{"compound": "LaNiCoGe2", "space_group": "I-4m2, #119", "method": "PET-OMat-S (machine-learned potential)", "atomic volume [Å3/atom]": 17.5}
{"compound": "Ga2AlP3", "space_group": "P3m1, #156", "system": "+2% uniaxial deformation along [0001], cell otherwise fixed", "method": "GW (G0W0@PBE)", "calculated minimum direct band gap [eV]": 2.596}
{"compound": "Ni5Ge2Si3", "space_group": "C2/m, #12", "method": "r2SCAN meta-GGA", "density of states within about 0.2 eV of the Fermi energy [states/eV per atom]": 0.467}
{"compound": "SrAgAs", "space_group": "P63/mmc, #194", "method": "DFT-LDA", "atomic volume [Å3/atom]": 23.3, "observed": "volume 24.55 Å³/atom (diffraction)"}
{"compound": "TiTaNbN3", "space_group": "Imm2, #44", "method": "DFT (PBE)", "ΔEf [eV per atom]": -1.21}
{"compound": "YTaO4", "space_group": "Cmmm, #65", "method": "DFT (PBE)", "remark": "without LO-TO splitting", "highest optical phonon frequency at Γ [cm^-1]": 782, "observed": "YTaO4 (C2/c): highest zone-centre phonon 825 cm⁻¹ (powder, Raman at room temperature)"}
{"compound": "ZnIn2S4", "space_group": "Fmm2", "method": "DFT (PBEsol)", "energy relative to the ordered I-4 structure [meV atom⁻¹]": -0.535}
{"compound": "Sc2In3Al3N8", "space_group": "Cmm2, #35", "method": "HSE06 hybrid DFT", "calculated band gap Eg [eV]": 2.63}